Compound  Symmetry  System  measured  Method  Remark  Result
GaBN2  P-4m2  +2% axial strain in the [110] direction  -  SCAN+rVV10  doubtful: the result may have an error that comes from the set-up or the analysis  hole effective mass (harmonic mean over directions) 0.539 m₀
2H-ScCuO2  P63/mmc  -  -  DFT-PBEsol  doubtful  hole effective mass (harmonic mean over directions) 1.999 m₀
LaInS2  R-3m  -  -  DFT (LDA)  -  computed band gap 1.1 eV
SnSi5C6  R3  -1% axial strain in the [0001] direction  -  DFT-PBEsol  -  volume 11 Å³ per atom
Pt6Zr2B  Fm-3m  -  -  optB88-vdW  -  volume 16 Å³ per atom
MoV4Hf  Cmmm  -  -  DFT-r2SCAN  -  θD from the mean sound velocity 357.8 K
SnZr2S6  P-3m1  -3.6% equibiaxial strain in (0001)  -  r²SCAN+D3(BJ)  -  volume 22 Å³ per atom
Ga5FeTa  P4/mmm  -  -  DFT-PBEsol  -  R at 589 nm 52.99 %; refractive index at 589 nm 3.292; absorption index k at 589 nm 3.097; refractive index at 193 nm 1.267; absorption index k at 193 nm 3.105
Mo3Ta4  P6/mmm  -  -  DFT-PBEsol  -  DOS within ~0.2 eV of EF 0.916 states/eV per atom; isotropic shear modulus μ (Hill approximation) 62.56 GPa; VRH-averaged elastic modulus E 172.2 GPa; elastic constant C11 342.9 GPa; elastic constant C12 214.8 GPa; elastic constant C13 148.5 GPa
Pd2KCs3H4  Amm2  -  -  DFT-r2SCAN  -  ΔHf -0.3 eV atom⁻¹
PdMo  Pm-3m  -  -  DFT-HSE06  doubtful: it includes the strain energy of another functional's geometry  ΔHf 0.6 eV atom⁻¹
SnZnCu2S2Se2  P1  P1 atomic arrangement with 50% mixed pairs  -  PET-OMat-S (machine-learned potential)  -  shear sound speed (polycrystalline) 2.253 km s⁻¹; θD from the mean sound velocity 267.7 K
SnY4AsS2  P2/m  in the unit cell of Y4SnSbS2  -  WC  -  DOS within ~0.2 eV of EF 0.359 states/eV per atom
AgIn3Sb3  I4mm  -  -  BEEF-vdW  -  volume 27 Å³ per atom
W2B  I4/mcm  -1.5% axial strain in the [001] direction  unstrained W2B (I4/mcm): volume 12.26 Å³/atom (diffraction)  DFT-r2SCAN  -  volume 12 Å³ per atom
AlRh3Pt  Imm2  -  -  SevenNet-l3i5 (machine-learned potential)  doubtful: it relaxed to a cell whose proportions differ from the given one's by over 8%  bulk modulus B 217 GPa
InPdPtY  P6_3mc  -  -  DFT-HSE06  doubtful: it includes the strain energy of another functional's geometry  ΔHf -1.1 eV atom⁻¹
NbBiO4  Cmc2_1  -  -  rSCAN  -  electron effective mass 0.92 m₀
Sb5Ga3N4As4  R3m  -  -  DFT (LDA)  -  DOS within ~0.4 eV of EF 0.255 states/eV per atom
VTiS4  P-3m1  in the unit cell of HfVS4  -  r²SCAN+D3(BJ)-ATM  -  DOS within ~0.2 eV of EF 0.294 states/eV per atom; spin polarisation near the Fermi level 88.75 %; max. atomic spin moment ms 1.189 μB; element-resolved orbital moment for the most magnetic element -0.017 μB
Nb2SeS  Fmm2  -  -  SevenNet-l3i5 (machine-learned potential)  -  bulk modulus B 142 GPa
AgC2N3  Pnma  -  -  DFT-r2SCAN  doubtful  electron effective mass 0.73 m₀
Cu4NiCo5  P3m1  -  -  DFT-HSE06  -  net magnetization 1.0 Bohr magnetons per atom
Sc2CoRh3Sn2  Fmmm  +3% uniaxial strain along [100], other dimensions held  -  DFT-HSE06  -  computed band gap 0.0 eV